Simulation summary

DFT-PBEsol predicts that the lithium niobium oxide Li₄NbO₄ [I4/m, No. 87] (at 12 GPa) has a lattice constant a of 7.329 Å, a lattice constant c of 3.138 Å, a density of 3.639 g/cm³, a mean distance to the nearest neighbour of 1.832 Å, a shortest distance from O to its first shell of neighbours of 1.822 Å and a longest distance from O to its first shell of neighbours of 1.998 Å.
DFT-PBE predicts that Ti2MnOs [Fm-3m] has a lattice constant a of 6.091 Å, a density of 10.02 g/cm³, a mean distance to the nearest neighbour of 2.638 Å, a shortest distance from Mn to its first shell of neighbours of 2.638 Å and a longest distance from Mn to its first shell of neighbours of 2.638 Å.
PBE+U gives Gd3YFe4O12 [Pm] a lattice constant a of 5.375 Å, a lattice constant b of 7.745 Å, a lattice constant c of 5.658 Å and a β of the conventional cell of 90.00 °.
DFT-PBEsol predicts that cubic cadmium(II) fluoride has a lattice constant a of 5.396 Å, a density of 6.358 g/cm³, a mean distance to the nearest neighbour of 2.337 Å, a shortest distance from F to its first shell of neighbours of 2.337 Å and a longest distance from F to its first shell of neighbours of 2.337 Å. Measurements on CdF2 (Fm-3m) find a = 5.388 Å (cubic) and a density of 6.33 g/cm³ (298 K).
PBE+U gives LiFeS₂O₈ [P2₁, No. 4] a lattice constant a of 4.882 Å, a lattice constant b of 8.442 Å, a lattice constant c of 6.932 Å and a β of the conventional cell of 96.00 °.
DFT-PBE gives La5YO9 [P3m1] (-2.4% biaxial strain in the (0001) plane) a lattice constant a of 3.805 Å, a lattice constant c of 18.92 Å, a density of 6.493 g/cm³, a mean distance to the nearest neighbour of 2.375 Å, a shortest distance from La to its first shell of neighbours of 2.300 Å and a longest distance from La to its first shell of neighbours of 2.679 Å.
DFT (LDA) gives the indium gallium aluminum antimonide In₂GaAlSb₄ [Pmm2, No. 25] (+1% uniaxial strain along [010]) a lattice constant a of 4.438 Å, a lattice constant b of 8.969 Å, a lattice constant c of 6.232 Å, a density of 5.445 g/cm³, a mean distance to the nearest neighbour of 2.688 Å and a shortest distance from Sb to its first shell of neighbours of 2.653 Å.
DFT-PBE gives Pd5CoSn2 [Pmm2] (at 2.5 GPa) a lattice constant a of 4.600 Å, a lattice constant b of 5.711 Å, a lattice constant c of 4.802 Å, a density of 10.90 g/cm³ and a mean distance to the nearest neighbour of 2.755 Å.
PBE+D3(BJ) predicts that W2Mo2SSe7 [Cm] (-0.75% biaxial strain in the (100) plane) has a lattice constant a of 26.09 Å, a lattice constant b of 3.237 Å, a lattice constant c of 5.605 Å, a density of 8.222 g/cm³, a mean distance to the nearest neighbour of 2.493 Å and a shortest distance from W to its first shell of neighbours of 2.405 Å.
DFT-PBE gives the magnesium zinc oxide Mg₂Zn₃O₅ [R3m, No. 160] (-2.4% biaxial strain in the (0001) plane) a lattice constant a of 3.191 Å, a lattice constant c of 40.61 Å, a density of 4.519 g/cm³, a mean distance to the nearest neighbour of 1.977 Å, a shortest distance from Mg to its first shell of neighbours of 1.960 Å and a longest distance from Mg to its first shell of neighbours of 1.985 Å.
DFT-PBEsol predicts that thortveitite (Sc2Si2O7) [C2/m] (+2% biaxial strain in the (001) plane) has a lattice constant a of 6.616 Å, a lattice constant b of 8.672 Å, a lattice constant c of 4.619 Å, a density of 3.323 g/cm³, a mean distance to the nearest neighbour of 1.722 Å and a shortest distance from Si to its first shell of neighbours of 1.626 Å. Experimentally, Sc2Si2O7 (C2/m) has a = 6.503, b = 8.498, c = 4.682 Å (structure refinement, on the paper's own axes). Experimentally, unstrained Sc2Si2O7 (C2/m) has a density of 3.39 g/cm³.
PBE+U gives the calcium chromium oxide Ca₆Cr₅O₁₅ [P1, No. 1] a lattice constant a of 6.835 Å, a lattice constant b of 6.855 Å and a lattice constant c of 6.877 Å.
DFT-PBE predicts that body-centered cubic metallic lithium has a lattice constant a of 3.438 Å, a density of 0.567 g/cm³ and a mean distance to the nearest neighbour of 2.977 Å. In the lab, it shows a = 3.502 Å (bcc, 293 K) and a density of 0.534 g/cm³ (at STP).
DFT-PBEsol predicts that intermetallic CoCu₂Al₃ [Fmm2, No. 42] has a lattice constant a of 4.683 Å, a lattice constant b of 8.899 Å, a lattice constant c of 7.685 Å, a density of 5.536 g/cm³, a mean distance to the nearest neighbour of 2.426 Å and a longest distance from Co to its first shell of neighbours of 3.175 Å.
DFT-PBEsol gives CaCd2P2 [P-3m1] (-1% biaxial strain in the (0001) plane) a lattice constant a of 4.210 Å, a lattice constant c of 6.979 Å, a density of 5.067 g/cm³, a mean distance to the nearest neighbour of 2.655 Å, a shortest distance from Ca to its first shell of neighbours of 2.944 Å and a longest distance from Ca to its first shell of neighbours of 2.944 Å. When unstrained CaCd2P2 (CaAl2Si2 type, P-3m1) is measured, a = 4.277, c = 7.031 Å (X-ray diffraction) and the density is 4.87 g/cm³ (X-ray density, X-ray diffraction).
DFT-PBE predicts that CuPt-type Ga₂AsSb has a lattice constant a of 4.240 Å, a lattice constant c of 20.78 Å, a density of 5.175 g/cm³, a mean distance to the nearest neighbour of 2.549 Å, a shortest distance from Ga to its first shell of neighbours of 2.498 Å and a longest distance from Ga to its first shell of neighbours of 2.688 Å.
DFT-PBEsol predicts that intermetallic IrAgCd₄Al₂ [R3m, No. 160] has a lattice constant a of 4.369 Å, a lattice constant c of 28.09 Å, a density of 8.622 g/cm³ and a mean distance to the nearest neighbour of 2.696 Å.
DFT-PBEsol gives Al₆PAs₅ [P3m1, No. 156] a lattice constant a of 3.991 Å, a lattice constant c of 19.54 Å, a density of 3.495 g/cm³ and a mean distance to the nearest neighbour of 2.434 Å.
DFT-PBEsol predicts that Pt₂Ni₂GeSi₃ [Pm, No. 6] (+1.6% biaxial strain in the (001) plane) has a lattice constant a of 5.406 Å, a lattice constant b of 3.561 Å, a lattice constant c of 5.796 Å, a density of 9.887 g/cm³, a mean distance to the nearest neighbour of 2.355 Å and a shortest distance from Ni to its first shell of neighbours of 2.290 Å.
DFT-r2SCAN gives the palladium iridium platinum germanide Pd₃IrPt₂Ge₃ [Pm, No. 6] (+3% biaxial strain in the (010) plane) a lattice constant a of 6.545 Å, a lattice constant b of 3.561 Å, a lattice constant c of 6.549 Å, a density of 13.33 g/cm³, a mean distance to the nearest neighbour of 2.508 Å and a shortest distance from Pd to its first shell of neighbours of 2.481 Å.
DFT-PBE gives Li2TaNbO6 [R-3] (+1.5% biaxial strain in the (0001) plane) a lattice constant a of 5.288 Å, a lattice constant c of 13.71 Å, a density of 5.757 g/cm³, a mean distance to the nearest neighbour of 2.012 Å, a shortest distance from Ta to its first shell of neighbours of 2.004 Å and a longest distance from Ta to its first shell of neighbours of 2.004 Å.
DFT-PBE gives Mn₂V₄Si₃Ge₂ [Ibam, No. 72] a lattice constant a of 7.577 Å, a lattice constant b of 15.73 Å and a lattice constant c of 4.864 Å.
DFT-PBEsol gives Ga₆N₅P [Cm, No. 8] (+1.5% uniaxial strain along [010]) a lattice constant a of 17.09 Å, a lattice constant b of 3.328 Å, a lattice constant c of 5.359 Å, a density of 5.658 g/cm³, a mean distance to the nearest neighbour of 1.979 Å and a shortest distance from P to its first shell of neighbours of 2.222 Å.
DFT-PBEsol gives intermetallic MnFe₂Ni₉ [P-3m1, No. 164] (-0.75% uniaxial strain along [1-100]) a lattice constant a of 4.919 Å, a lattice constant c of 6.064 Å, a density of 9.036 g/cm³, a mean distance to the nearest neighbour of 2.453 Å, a shortest distance from Fe to its first shell of neighbours of 2.459 Å and a longest distance from Fe to its first shell of neighbours of 2.479 Å.